Computed values

With PET-OMat-S (machine-learned potential), we obtain for NiCu<sub>3</sub> in P4/mmm a volume per atom of 11.5 Å^3/atom.

Calculations on Ti<sub>3</sub>Co<sub>3</sub>GeSi<sub>2</sub> in P-6 (under uniaxial strain of +2.4% in the [1-100] direction, other dimensions fixed) with DFT (LDA) yield a N(E) within ~0.2 eV of E<sub>F</sub> of 0.833 states/eV per atom, a total energy per atom referenced to zero strain of 7.261 meV per atom and a uniaxial stress (tension positive) of 7.481 GPa.

Calculations on B20 manganese silicide in P2<sub>1</sub>3 (-2.4% uniaxial deformation along [110]) with MACE-MPA-0 (machine-learned potential) yield a total energy per atom referenced to zero strain of 6.304 meV per atom and a uniaxial stress (tension positive) of -7.161 GPa.

With DFT (PBE), we obtain for MnPd<sub>2</sub>Ni in Pmm2 a total magnetic moment per atom of 1.15 μB per atom.

Calculations on LaNiAl<sub>2</sub> in Cmmm with DFT (PBEsol) yield a calculated energy band gap of 0.00 eV.

With PBE+D3, we obtain for zincblende indium monoantimonide in F-43m a volume per atom of 35.3 Å^3/atom. In the lab, InSb (F-43m) shows a volume of 33.85 Å³/atom (diffraction).

With DFT (PBEsol), we obtain for Pt<sub>2</sub>MnSe<sub>3</sub> in P-3m1 (lattice fixed to that of Pt<sub>2</sub>HgSe<sub>3</sub>) a total magnetic moment per atom of 0.80 μB per atom.

Calculations on hcp aluminium in P6<sub>3</sub>/mmc (hcp (A3) input geometry) with DFT (PBE) yield a volume per atom of 16.7 Å^3/atom. Experiment gives Al (Fm-3m) a volume of 16.60 Å³/atom (diffraction).

Calculations on B1 tantalum(IV) carbide with PW91 (remark: without LO-TO splitting) yield a top zone-centre optical mode of 538 1/cm.

Calculations on BaCaAsI in Pmm2 with DFT (PBEsol) yield a calculated minimum vertical band gap of 0.936 eV.

With DFT (PBE), we obtain for In3AlNSb3 in Pmm2 a calculated energy band gap of 0.00 eV.

With r2SCAN+D3(BJ), we obtain for HfZrTi2S8 in P2/m (remark: doubtful) a conduction-band effective mass of 0.82 m0.

With DFT (PBE), we obtain for Ba<sub>6</sub>GeN<sub>2</sub>Te in P-6m2 ((0001)-plane biaxial strain: -0.5%) an ε<sub>⊥</sub> (normal to the (0001) plane) of 0.078 %.

With DFT (r2SCAN), we obtain for a two-dimensional crystal of TiPtSe<sub>2</sub>Te<sub>2</sub> (+4% uniaxial strain along the shortest lattice vector, other dimensions fixed) (remark: doubtful) an ionization energy of 4.69 eV.

Calculations on SnPb<sub>3</sub>Te<sub>4</sub> in R3m with optB88-vdW yield a min. optical phonon freq. at Γ (imag. as negative) of 23.14 1/cm.

Calculations on HfZrTiN<sub>3</sub> in C2/c with optB86b-vdW (remark: doubtful: it includes the strain energy of another functional's geometry) yield a configurational energy (Imm2 ordering taken as zero) of -0.519 meV per atom.